First-principles data

With GGA-PBEsol, we obtain for Ba4Se3O (space group Pm-3m) a ν (Hill average) of 0.255, a longitudinal acoustic velocity (polycrystalline average) of 3.884 km/s, an isotropic aggregate VS of 2.227 km/s and a ΘD (elastic) of 230.4 K.
Measurements on AlSb (F-43m) find a Poisson's ratio of 0.268 (isotropic average of measured elastic constants), a microindentation hardness of 400 kgf/mm², or 3.92 GPa (zinc blende, 20 g load, PMT-3 microhardness tester), a longitudinal speed of sound of 4.91 km/s, a transverse speed of sound of 2.84 km/s and a Debye temperature of 292 K (zincblende, 300 K). With DFT-LDA, we obtain for cubic AlSb (space group F-43m, No. 216) a ν (Hill average) of 0.275, an empirically predicted hardness HV of 4.478 GPa, a longitudinal acoustic velocity (polycrystalline average) of 4.724 km/s, an isotropic aggregate VS of 2.630 km/s and a ΘD (elastic) of 284.4 K.
With GGA-PBE, we obtain for cubic perovskite BaMoO3 (space group Pm-3m) a ν (Hill average) of 0.287, a longitudinal acoustic velocity (polycrystalline average) of 6.527 km/s, an isotropic aggregate VS of 3.569 km/s and a ΘD (elastic) of 498.4 K.
With GGA-PBEsol, we obtain for cubic BaO3W (space group Pm-3m, No. 221) a ν (Hill average) of 0.294, a longitudinal acoustic velocity (polycrystalline average) of 6.022 km/s, an isotropic aggregate VS of 3.251 km/s and a ΘD (elastic) of 459.1 K.
Measurements on Ge (Fd-3m) at ambient pressure find a Poisson's ratio of 0.28 and a longitudinal speed of sound of 5.32 km/s. Measurements on Ge (cubic, Fd-3m) at ambient pressure find a transverse speed of sound of 3.207 km/s (0 K). Measurements on Ge (diamond, Fd-3m) at ambient pressure find a Debye temperature of 370 K. With r2SCAN+rVV10, we obtain for diamond-cubic Ge (space group Fd-3m) (at 1.5 GPa) a ν (Hill average) of 0.222, a longitudinal acoustic velocity (polycrystalline average) of 5.388 km/s, an isotropic aggregate VS of 3.222 km/s and a ΘD (elastic) of 376.9 K.
Calculations on cubic Ca2LiO6Re (space group Fm-3m, No. 225) with r²SCAN yield a ν (Hill average) of 0.269, a longitudinal acoustic velocity (polycrystalline average) of 6.021 km/s, an isotropic aggregate VS of 3.386 km/s and a ΘD (elastic) of 500.9 K.
In experiments on Ag (Fm-3m), the Poisson's ratio is 0.37 (fcc, annealed), the longitudinal speed of sound is 3640 m/s, the transverse speed of sound is 1610 m/s (298 K) and the Debye temperature is 215 K (fcc). Calculations on 3C-Ag with GGA-PBE yield a ν (Hill average) of 0.363, a longitudinal acoustic velocity (polycrystalline average) of 3.602 km/s, an isotropic aggregate VS of 1.669 km/s and a ΘD (elastic) of 214.2 K.
Calculations on cubic CRu3Sc (space group Pm-3m, No. 221) with GGA-PBE yield a ν (Hill average) of 0.253, a longitudinal acoustic velocity (polycrystalline average) of 6.947 km/s, an isotropic aggregate VS of 3.997 km/s and a ΘD (elastic) of 554.7 K.
Calculations on cubic perovskite HfO3Pb with revTPSS yield a ν (Hill average) of 0.280, a longitudinal acoustic velocity (polycrystalline average) of 5.408 km/s, an isotropic aggregate VS of 2.990 km/s and a ΘD (elastic) of 411.9 K.
Calculations on cubic MgS (space group F-43m, No. 216) with GGA-PBEsol yield a ν (Hill average) of 0.359, a longitudinal acoustic velocity (polycrystalline average) of 6.313 km/s, an isotropic aggregate VS of 2.964 km/s and a ΘD (elastic) of 351.7 K.
Calculations on CsSnF3 (space group Pm-3m) with GGA-PBEsol yield a ν (Hill average) of 0.334, a longitudinal acoustic velocity (polycrystalline average) of 3.821 km/s, an isotropic aggregate VS of 1.906 km/s and a ΘD (elastic) of 231.2 K.
In the lab, CTi (Fm-3m) shows a Poisson's ratio of 0.19, a longitudinal speed of sound of 10.03 km/s (298 K), a transverse speed of sound of 6.1 km/s (ceramic, 96% dense, pulse-echo ultrasonic) and a Debye temperature of 929 K (300 K). With GGA-PBE, we obtain for cubic CTi a ν (Hill average) of 0.208, a longitudinal acoustic velocity (polycrystalline average) of 10.08 km/s, an isotropic aggregate VS of 6.120 km/s and a ΘD (elastic) of 929.2 K.
With r²SCAN, we obtain for cubic CdF3K (space group Pm-3m, No. 221) (cell parameters taken from KZnF3) a ν (Hill average) of 0.422.
Calculations on α-Br3CsPb with vdW-DF2 yield a ν (Hill average) of 0.324, a longitudinal acoustic velocity (polycrystalline average) of 2.748 km/s, an isotropic aggregate VS of 1.404 km/s and a ΘD (elastic) of 131.4 K.
Calculations on PbZrO3 (space group Pm-3m) (at 5 GPa) with BLYP yield a ν (Hill average) of 0.294, a longitudinal acoustic velocity (polycrystalline average) of 5.918 km/s, an isotropic aggregate VS of 3.198 km/s and a ΘD (elastic) of 434.4 K.
When AlCo (Pm-3m) is measured, the Debye temperature is 630 K (calorimetric, adiabatic low-temperature calorimetry). With GGA-PBEsol, we obtain for B2 AlCo (space group Pm-3m) a ν (Hill average) of 0.246, a longitudinal acoustic velocity (polycrystalline average) of 7.458 km/s, an isotropic aggregate VS of 4.329 km/s and a ΘD (elastic) of 638.4 K.
With GGA-PBEsol, we obtain for Y3PbC (space group Pm-3m) a ν (Hill average) of 0.197, a longitudinal acoustic velocity (polycrystalline average) of 4.921 km/s, an isotropic aggregate VS of 3.024 km/s and a ΘD (elastic) of 350.1 K.
When PbTiO3 (tetragonal perovskite, P4mm) is measured, the Poisson's ratio is 0.2. When PbTiO3 (P4mm) is measured, the Debye temperature is 337 K (polycrystal, calorimetric, specific heat). Calculations on cubic PbTiO3 (space group Pm-3m) with GGA-PBEsol yield a ν (Hill average) of 0.278, a longitudinal acoustic velocity (polycrystalline average) of 6.208 km/s, an isotropic aggregate VS of 3.440 km/s and a ΘD (elastic) of 497.5 K.
Calculations on NaCu2 (space group Fd-3m) (on the lattice of NaPt2) with GGA-PBEsol yield a ν (Hill average) of 0.197, a longitudinal acoustic velocity (polycrystalline average) of 3.671 km/s, an isotropic aggregate VS of 2.254 km/s and a ΘD (elastic) of 285.7 K.
Experiment gives WC (P-6m2) a Poisson's ratio of 0.21 (ceramic, typical value), a longitudinal speed of sound of 7.18 km/s (ceramic, 98.5% dense, sound velocity measurement), a transverse speed of sound of 4.4 km/s (ceramic, 98.5% dense, sound velocity measurement) and a Debye temperature of 617 K (from elastic constants, per gram-atom basis, average or preferred value). Calculations on WC (space group Fm-3m) with r²SCAN yield a ν (Hill average) of 0.300, a longitudinal acoustic velocity (polycrystalline average) of 6.304 km/s, an isotropic aggregate VS of 3.372 km/s and a ΘD (elastic) of 513.0 K.
With GGA-PBE, we obtain for ZrPtSi (space group F-43m) (on the lattice of TiPtSi) a ν (Hill average) of 0.359, a longitudinal acoustic velocity (polycrystalline average) of 5.859 km/s, an isotropic aggregate VS of 2.747 km/s and a ΘD (elastic) of 357.1 K.
Experiment gives AsGa (F-43m) a Poisson's ratio of 0.24, a Knoop hardness of 750 kgf/mm², or 7.35 GPa (300 K), a longitudinal speed of sound of 5.09 km/s (298 K), a transverse speed of sound of 3.35 km/s (single crystal, 300 K, piezoelectrically active shear mode) and a Debye temperature of 344 K (cubic). Calculations on zincblende AsGa with DFT-LDA yield a ν (Hill average) of 0.255, an empirically predicted hardness HV of 6.708 GPa, a longitudinal acoustic velocity (polycrystalline average) of 5.013 km/s, an isotropic aggregate VS of 2.874 km/s and a ΘD (elastic) of 337.6 K.
Calculations on cubic Ga3Y (space group Pm-3m, No. 221) with GGA-PBE yield a ν (Hill average) of 0.266, a longitudinal acoustic velocity (polycrystalline average) of 4.278 km/s, an isotropic aggregate VS of 2.415 km/s and a ΘD (elastic) of 296.0 K.
With DFT-LDA, we obtain for perovskite AlNSc3 (cell parameters taken from Sc3InN) a ν (Hill average) of 0.178, a longitudinal acoustic velocity (polycrystalline average) of 8.112 km/s, an isotropic aggregate VS of 5.078 km/s and a ΘD (elastic) of 650.0 K.